Computed values

1. chalcopyrite magnesium silicon arsenide: a fit to the RPA's screening (on r²SCAN's bands) inverse screening length 1.16 Å⁻¹
2. Sb₄As₃ in R-3m, no. 166: r²SCAN+rVV10 calculated E_gap 0.00 eV
3. Ag₃SbTe₃ in Pnma, no. 62: r²SCAN+rVV10 bulk modulus B 24 GPa
4. Sc₃Cu₂Ag in P4/mmm, no. 123: r²SCAN+rVV10 bulk modulus B 97 GPa
5. InSb₂Se₃ in C2/m, no. 12: r²SCAN+rVV10 ρ 5.21 g cm⁻³, formation energy ΔEcp relative to the most competing phases 140 meV per atom, E_coh 2.99 eV/atom, electronic DOS g(EF) 0.15 per eV per atom
6. cubic zirconium(IV) oxide in Fm-3m, no. 225: r2SCAN cell volume per atom 11.0 Å^3/atom; vs measured: volume 11.34 Å³/atom (diffraction)
7. Ca₄Ag₃In in R-3m, no. 166: r2SCAN E_form -0.36 eV/atom
8. KEr₂CuSe₄ in Cmcm, no. 63, (011) surface plane: r2SCAN surface formation energy 0.55 J/m2
9. CaCd₄Te₅ in P3m1, no. 156, (11-20) surface plane: r²SCAN+rVV10 surface formation energy 0.34 J/m2
10. Pd₅InSe in P4/mmm, no. 123, (001) surface plane: r2SCAN r²SCAN ΔE_ads(H) -0.81 eV, adsorption energy of CO calculated with the r²SCAN functional -1.791 eV, E_ads(H) − E_ads(CO) (r²SCAN) 0.99 eV
11. caesium tellurate (Cs₂TeO₄) in Pnma, no. 62, (001) surface plane: HSE06, as a correction to r²SCAN+rVV10 HSE06 ionisation potential (IP) for the lowest-energy facet 6.68 eV, EA (HSE06) 1.61 eV
12. Na₂PdS₂ in Cmc2₁, no. 36, (010) surface plane: r²SCAN+rVV10 surface formation energy 0.70 J/m2